We ran HSE06 on MgAg2SnSe4 (I-42m, No. 121) (-0.5% biaxial strain in the (100) plane) (remark: without LO-TO splitting) and found that its highest phonon wavenumber at q = 0 (without LO–TO splitting) is 278 cm⁻¹. We ran MACE-MPA-0 (machine-learned potential) on Co2CuAl5 (Pm, No. 6) and found that its Hill-averaged shear modulus GH is 58.39 GPa, its modulus of elasticity (Hill average) is 153.1 GPa, its polycrystalline Poisson's ratio ν (Hill average) is 0.311, its aggregate compressional wave velocity VP is 6.538 km s⁻¹, its transverse elastic wave velocity in the polycrystal is 3.424 km s⁻¹ and its Debye temperature (elastic) is 482.7 K. We ran MACE-MPA-0 (machine-learned potential) on CsZnP (P6_3/mmc, No. 194) and found that its stiffness matrix element C44 is 19.36 GPa, its polycrystalline Poisson's ratio ν (Hill average) is 0.207, its aggregate compressional wave velocity VP is 3.919 km s⁻¹, its transverse elastic wave velocity in the polycrystal is 2.381 km s⁻¹ and its Debye temperature (elastic) is 252.6 K. When HfMoSe4 (C2/m, No. 12) is calculated with OFR2 (remark: doubtful: it includes the strain energy of another functional's geometry), the ΔEf is -0.9 eV per atom. When Sr2PtO4 (Cmmm, No. 65) is calculated with GGA-PBEsol, the frequency of the lowest Γ-point optical mode (negative values denote imaginary frequencies) is 84.98 cm⁻¹. When hcp elemental iron (-1.5% biaxial strain in the (11-20) plane) is calculated with PET-OMat-S (machine-learned potential), the frequency of the lowest Γ-point optical mode (negative values denote imaginary frequencies) is 273.7 cm⁻¹. We ran r²SCAN on Zr6WPt (I4/mmm, No. 139) (-0.8% uniaxial strain along [110]) and found that its strain averaged over the two transverse directions is 0.267 %. We ran HSEsol on YCuAg (C2/m, No. 12) and found that its density of electronic states g(E) within roughly 0.2 eV on either side of the Fermi level is 0.398 states/eV per atom. We ran r²SCAN on ZrPd3Au2 (Cmmm, No. 65) (+1% biaxial strain in the (001) plane) and found that its maximum first-shell bond length around palladium is 3.001 Å and its out-of-plane strain normal to (001) is -1.182 %. When In2HfBr6 (C2/m) is calculated with r²SCAN, the theoretical lowest direct band-gap energy E_dir is 3.093 eV. We ran SevenNet-0 (machine-learned potential) on V3PtN (Pm-3m, No. 221) and found that its frequency of the lowest Γ-point optical mode (negative values denote imaginary frequencies) is 69.88 cm⁻¹. We ran r²SCAN on Ba2ZnCdSn2 (C2/m, No. 12) and found that its volumetric mass density is 5.761 g/cm^3, its mean nearest-neighbour distance is 3.051 Å, its a-axis lattice constant is 21.46 Å, its unit-cell parameter b is 4.816 Å, its c is 8.354 Å and its lattice angle β of the conventional cell is 112.9 degrees. We ran GGA-PBEsol on SrMn2F6 (P-31m, No. 162) and found that its volume per atom is 15 Å^3/atom. We ran HSE06 on Hf2InN (R-3m, No. 166) and found that its volume per atom is 17 Å^3/atom. We ran SevenNet-0 (machine-learned potential) on Ca4Sn2SeS7 (Pm) and found that its transverse elastic wave velocity in the polycrystal is 2.502 km s⁻¹ and its Debye temperature (elastic) is 289.3 K. When titanium disulphide (Pca2_1, No. 29) (on the lattice of HfS2) is calculated with r²SCAN (remark: without LO-TO splitting), the highest phonon wavenumber at q = 0 (without LO–TO splitting) is 361 cm⁻¹. We ran GGA-PBEsol on Zn6STe5 (C222, No. 21) and found that its frequency of the lowest Γ-point optical mode (negative values denote imaginary frequencies) is 50.56 cm⁻¹. When Sr4Se2BrCl3 (Cm) is calculated with optB88-vdW, the average electron effective mass is 0.29 m₀. When Be2F3I (Cm, No. 8) is calculated with rVV10, the ΔEf is -2.6 eV per atom. Experiment gives unstrained HgTe (F-43m) a band gap of 0 eV (a semimetal, at an unstated temperature). We ran HSE06 on mercury(II) telluride (P3_221, No. 154) (+1.2% shear strain between [11-20] and [0001]) and found that its theoretical band-gap energy is 1.3 eV. Experimentally, ScS (Fm-3m) has a volume of 17.23 Å³/atom (diffraction). When scandium monosulphide (P-6m2, No. 187) is calculated with LDA, the volume per atom is 17 Å^3/atom. We ran PET-OMAD-S+D3(BJ) (machine-learned potential) on CuGaBr4 (I-4, No. 82) and found that its ΔEf is -0.8 eV per atom. We ran r²SCAN on BeZnSn2As4 (I-4, No. 82) and found that its a-axis lattice constant is 5.730 Å, its c is 11.55 Å, its volumetric mass density is 5.352 g/cm^3, its mean nearest-neighbour distance is 2.390 Å and its average nearest-neighbor distance around Sn (CN = 4) is 2.622 Å. When Ti6GaSn2 (P-62m, No. 189) is calculated with r²SCAN, the ΔEf is -0.4 eV per atom.